Al2SnO4 in Ama2, interstitial F by the study of a defect (r2SCAN, against HSE06's band edges) -> mid-gap defect formation energy in the most favourable chemical-potential limit 0.74 eV, ΔEf of the interstitial (EF at mid-gap, μ of the pure element) -3.06 eV
tetragonal BaO2 in I4/mmm by r²SCAN -> ρ 5.65 g/cc, energy above the convex hull of competing phases -208 meV per atom, cohesive energy 4.66 eV per atom [observed: density 5.43 g/cm³ (tetragonal)]
Zr6ON in #155, neutral N-site vacancy, N-rich limit by r²SCAN -> E_form 4.13 eV
MnSnTeO6 in #150 by HSE (remark: the magnetic order is undecided) -> highest magnetic moment on any atom 4.24 μ_B, net magnetization 0.00 T, energy by which FM order is favored over the best competing order -4 meV per magnetic atom [observed: ordered moment 5.1 μB (chiral trigonal, MnSb2O6 type, for Mn, 3 K, neutron powder diffraction), saturation moment per atom 0.5444 μB (chiral trigonal, MnSb2O6 type, powder, 2.5 K, pulsed-field magnetisation)]
yttrium scandate in #62 by r²SCAN -> shear modulus of elasticity 89 GPa, elastic modulus 230 GPa
Fe3Co3Si2 in #160, (11-20) slab by RPBE (remark: on (11−20), next to Co and Fe) -> RPBE activation energy for N2* dissociation 2.12 eV, RPBE activation energy for N2 dissociation from the gas phase 1.75 eV, DFT-RPBE transition state energy for dissociative chemisorption of N2 1.752 eV
ordered Ga0.75Al0.25P in #121, interstitial Cl by r2SCAN, against HSE06's band edges -> donor ionization energy 0.84 eV, acceptor level above the VBM 1.45 eV, distance of the deepest charge transition level from the closer band edge 0.84 eV
ZrSnSe4 in P2/m by r2SCAN+rVV10 -> theoretical band gap 0.00 eV
HfTaC2 in #166, dilute-limit Mg incorporation by r²SCAN -> E_sol(Mg_Hf) 0.39 eV, E_sol(Mg_Hf) at the solubility limit 0.39 eV, relaxation volume of Mg on the Hf site -1.3 Å^3
Sc3MgAg4 in #166, (12-38) slab by r²SCAN -> surface energy per unit area 1.31 J/m2
ZnMo2O4 in #227, neutral Mo-site vacancy by r2SCAN+U -> net moment change per monovacancy (ΔM_vac) 2 μ_B
Pd12GaBi3 in #123, (113) slab by r²SCAN -> surface energy per unit area 1.06 J/m2
CaZnSi in #194 by r2SCAN+rVV10 -> formation energy from the elements -0.53 eV per atom
Pt2ZnIn2 in #164, (01-11) slab by r²SCAN -> surface energy per unit area 1.09 J/m2
Ba2Cr3As2O2 in #139 by r2SCAN+rVV10 -> ρ 5.99 g/cc, energy above the convex hull of competing phases 11 meV per atom, cohesive energy 4.59 eV per atom
MgCdSi2As4 in #82 by r2SCAN+rVV10 -> ρ 4.37 g/cc, energy above the convex hull of competing phases -1 meV per atom, cohesive energy 3.43 eV per atom
NiSi26C27 in F-43m by HSE -> theoretical band gap 0.00 eV
WSe11F72 in #147 by optB86b-vdW -> net magnetic moment μ 0.00 μ_B/atom
Mn5Co6Al in #65, (010) slab by r²SCAN -> surface energy per unit area 2.36 J/m2
K3NaSn3Se8 in #125, neutral Se-site vacancy, Se-rich limit by r²SCAN -> E_form 1.33 eV
YNiAg in #63, (130) slab, spin-paired calculation by r²SCAN -> E_vac − EF 3.49 eV
X2-Lu2SiO5 in C2/c, (11-1) surface by r²SCAN -> surface energy per unit area 1.32 J/m2
Li3AgZn in #160 by r²SCAN -> ρ 4.11 g/cc, energy above the convex hull of competing phases 14 meV per atom, cohesive energy 1.97 eV per atom, density of states at the Fermi level 0.35 per eV per atom
Cd2In2O5 in #46 by r²SCAN -> ρ 7.19 g/cc, energy above the convex hull of competing phases 119 meV per atom, cohesive energy 3.83 eV per atom